Calculations on Lu5Se4S (I4/mmm) with HSE yield a N(E) within ~0.2 eV of E_F of 0.310 states/eV per atom.
Calculations on cubic SnCrSrCdO6 (F-43m, no. 216) with GAM yield a heat of formation of -1.5 eV per atom.
Calculations on trigonal Ac2SeTeH2 (P-3m1, no. 164) with GGA-PBEsol (remark: without LO-TO splitting) yield a top zone-centre optical mode of 955 cm⁻¹.
When BiF3 (cubic, Fm-3m) is measured, the refractive index is 1.74 (at 589 nm). With DD-RSH-CAM, we obtain for orthorhombic BiF3 (Cmcm, no. 63) an absorption edge at α = 10 μm⁻¹ of 8.682 eV, an optical reflectivity at a wavelength of 589 nm of 6.846 %, a 589 nm refractive index of 1.709, an absorption index k at 589 nm of 0.000, a 193 nm refractive index of 1.915 and an absorption index k at 193 nm of 0.000.
With WC, we obtain for trigonal Mo4Al2Nb3 (P-3m1, no. 164) (-4.5% uniaxial strain along [1-100]) a N(E) within ~0.2 eV of E_F of 0.637 states/eV per atom.
With SOGGA, we obtain for monoclinic Ba2GeS3 (C2/c, no. 15) (on the lattice of Sr2GeS3) a calculated smallest valence-to-conduction band gap at the same k-point of 1.706 eV.
Calculations on monoclinic C2H8ZnN2O4Te2 (P21/c, no. 14) (at 8 GPa) with r²SCAN yield a calculated smallest valence-to-conduction band gap at the same k-point of 2.304 eV.
Calculations on tetragonal Rh2MoTaTi2 (P4mm, no. 99) with HSE12s yield a cell volume per atom of 16 Å3/atom.
Calculations on trigonal HgCd2Mg3Se6 (P3m1, no. 156) (at 4 GPa) with r²SCAN yield a hole effective mass m_h* harmonically averaged over directions of 0.387 m₀.
With MS-PBEl, we obtain for cubic RuTiSrBaO6 (F-43m, no. 216) a total magnetic moment per atom of 0.2 μB/atom.
In the lab, RbCdCO3F (P-6m2) shows a = 5.21 Å (hexagonal KCaCO3F-type, 300 K, powder XRD). With r²SCAN, we obtain for RbCdCO3F (P-6m2) a density ρ of 4.475 g/cm3, a mean nearest-neighbour (NN) spacing of 1.792 angstrom, a length of lattice vector a of 5.095 angstrom, a lattice parameter c of 4.571 angstrom and an average Rb-site bond length (9 nearest neighbors) of 2.861 angstrom.
Calculations on tetragonal Al2CuCoRu2Ti2 (P-4m2, no. 115) with r²SCAN yield a bulk modulus K of 200 GPa.
With r²SCAN, we obtain for Ti3Ir3Ge2Si (P-62m) a cell volume per atom of 15 Å3/atom.
Calculations on AuMnS2 (P2/c) with r²SCAN (remark: doubtful: it relaxed to a cell whose proportions differ from the given one's by over 8%; without LO-TO splitting) yield a top zone-centre optical mode of 374 cm⁻¹.
With GGA-PBEsol, we obtain for orthorhombic ZrSeTe (I212121, no. 24) a median optical transition energy of 3.204 eV.
With SevenNet-0 (machine-learned potential), we obtain for rhombohedral ZnPb4S4Se (R3m, no. 160) (remark: without LO-TO splitting) a top zone-centre optical mode of 253 cm⁻¹.